Computed values

| Crystal | Symmetry | Case | Method | Remark | Result | experiment |
|---|---|---|---|---|---|---|
| trigonal TiO₂ | P3₁21 | at the lattice parameters of SnO₂ | DFT (PBEsol) | without LO-TO splitting | highest phonon wavenumber at q = 0 (without LO–TO splitting) 935 cm^-1 | unstrained TiO2 (rutile, P42/mnm): highest zone-centre phonon = 826 cm⁻¹ (Raman) |
| Li2O | Pn-3m | - | rev-vdW-DF2 | - | volume 12.1 Å³ per atom | Li2O (Fm-3m): volume = 8.23 Å³/atom (diffraction) |